Simulation summary

Crystal & Symmetry & Case & observed & Functional & Remark & Result \\
\hline
Fe$_2$AlGe & No. 123 & substitutional ruthenium on the iron site (Ru$_\text{Fe}$), substituted fraction x = 1/16 & - & r²SCAN & doubtful: the cells may be in different spin or electronic states, so their differences needn't come from the stated change & average DOS within approximately ±0.4 eV of the Fermi level 0.735 states/eV per atom; near-E$_F$ spin polarization -9.33 %; net spin magnetic moment per cell 0.805 μ_B; maximum local spin moment 1.473 μ_B \\
FeCoNi$_6$ & No. 63 & - & - & PBEsol & - & E$_f$ -0.03 eV per atom \\
HfNiAl$_5$ & No. 123 & substitutional zirconium on the hafnium site (Zr$_\text{Hf}$), substituted fraction x = 1/4 & - & LDA & doubtful: it includes the strain energy of another functional's geometry & substitution energy E$_{sub}$ -0.39 eV \\
SrMgAg$_2$Zn$_2$ & No. 164 & - & - & HSE06 & doubtful: it includes the strain energy of another functional's geometry & E$_f$ -0.21 eV per atom \\
TaS$_2$ & No. 166 & substitutional sodium on the tantalum site (Na$_\text{Ta}$), substituted fraction x = 1/8 & - & r2SCAN+D3(BJ) & - & substitution energy E$_{sub}$ 2.19 eV \\
Pt$_5$AgSi & No. 123 & - & - & LDA & - & average DOS within approximately ±0.4 eV of the Fermi level 0.736 states/eV per atom \\
BaMgY$_2$O$_5$ & No. 71 & - & - & HSE06 & - & cell length a 3.762 Å; unit-cell parameter b 5.763 Å; c 11.33 Å; D$_{calc}$ 5.668 g/cm3; mean nearest-neighbour distance 2.205 Å; shortest interatomic distance 1.881 Å \\
D019 Ti3Sn & P63/mmc & - & a = 5.93, c = 4.77 Å (DO19) & r²SCAN & - & cell length a 5.891 Å; c 4.747 Å \\
FePd$_5$Au$_2$ & No. 139 & substitutional osmium on the iron site (Os$_\text{Fe}$), substituted fraction x = 1/4 & - & PBEsol+DMFT & doubtful: differences from other cells or methods may come from unequal k-meshes, smearings or other settings & largest persistent d-electron local moment in the paramagnet 2.990 μ_B; largest equal-time local magnetic moment of any d shell 3.076 μ_B \\
RbUO$_3$ & No. 221 & - & ordered moment 0.2 μB (for U, roughly, at a low temperature, by neutron diffraction, on a powder) & PBEsol & - & maximum local spin moment 0.851 μ_B \\
Sr$_2$Zn$_3$As$_2$O$_2$(100) slab & No. 139 & 4.1 Å thick layer & - & vdW-DF-C09 & doubtful: it includes the strain energy of another functional's geometry & E$_{surf}$ 1.17 J m-2 \\
MgLa$_2$(100) slab & No. 63 & 5.7 Å thick layer & - & r²SCAN & - & calculated bandgap 0.00 eV \\